Calculated properties

Compound & Space group & System & measured & Functional & Remark & Result \\
\hline
Ga2AlAs3 & P3m1 & - & - & DFT-LDA & doubtful: it includes the strain energy of another functional's geometry & formation energy from the elements -0.4 eV/atom \\
211 MAX phase Zr$_{2}$AlC & - & - & a = 3.323, c = 14.57 Å (powder XRD) & DFT-LDA & - & a-axis length 3.270 Å; length of lattice vector c 14.39 Å \\
MgPb & C2/m & - & - & DFT (PBEsol) & - & a-axis length 11.31 Å; b lattice parameter 3.431 Å; length of lattice vector c 5.385 Å; ρ$_{calc}$ 7.606 g/cm^3; average nearest-neighbor distance ⟨d$_{NN}$⟩ 3.107 Å; lattice parameter β (conventional cell) 104.7 ° \\
(10-11) TiO$_{2}$ surface & P6$_{2}$22 & 7.8 Å thick layer & TiO2 (rutile, P42/mnm): mean surface energy = 2.2 J/m² (surface enthalpy) & DFT (PBEsol) & - & specific surface energy 0.3 J/m² \\